Within r2SCAN, LaMnTeO6 (space group #15) is found to have a net magnetization of 0.0 Bohr magnetons per atom. Li5V2Mo3O10 (space group #12) was studied in r2SCAN+U+rVV10 (remark: the magnetic order is undecided), where its net magnetization equals 0.1 Bohr magnetons per atom. Within r2SCAN+U, MnAlCrO4 (space group Imma) (remark: the magnetic order is undecided) is found to have a net magnetization of 0.0 Bohr magnetons per atom. In experiments on MnAlCrO4 (spinel, Fd-3m), the saturation moment per atom is 0.179 μB (0 K). Within r2SCAN, Rb2CoCrO4 (space group I-4) is found to have a net magnetization of 0.1 Bohr magnetons per atom. CrPCl8 (space group C2/c) was studied in r2SCAN+rVV10 (remark: the magnetic order is undecided), where its net magnetization equals 0.3 Bohr magnetons per atom. Within r2SCAN, Co2Al2Si (space group #116) is found to have a net magnetization of 0.0 Bohr magnetons per atom. BaCu2O2 (space group #21) was studied in r2SCAN, where its net magnetization equals 0.0 Bohr magnetons per atom. Within PBE, GdPd3 (space group #221) is found to have a net magnetization of 0.0 Bohr magnetons per atom. When it is measured, the saturation moment per atom is 1.75 μB (cubic AuCu3 type, 1.8 K, isothermal magnetisation). Within PBE, Ta2RhB2 (space group P4/mbm) is found to have a net magnetization of 0.0 Bohr magnetons per atom. Sr2Cu2SnSe4 (space group R-3m) was studied in r2SCAN, where its net magnetization equals 0.0 Bohr magnetons per atom. Within r2SCAN+U, Mg4Co2GeO8 (space group #129) is found to have a net magnetization of 0.0 Bohr magnetons per atom. BaLaCoO4 (space group I4mm) was studied in r2SCAN, where its net magnetization equals 0.0 Bohr magnetons per atom. Within PBEsol, Li2Y3CuGe3 (space group #38) is found to have a net magnetization of 0.0 Bohr magnetons per atom. NaPbP2Se6 (space group #7) was studied in r2SCAN, where its net magnetization equals 0.0 Bohr magnetons per atom. Within r2SCAN, NbCoSn half-Heusler is found to have a net magnetization of 0.0 Bohr magnetons per atom. Within r2SCAN, Ca13Ni2Zn3 (space group Immm) is found to have a net magnetization of 0.0 Bohr magnetons per atom.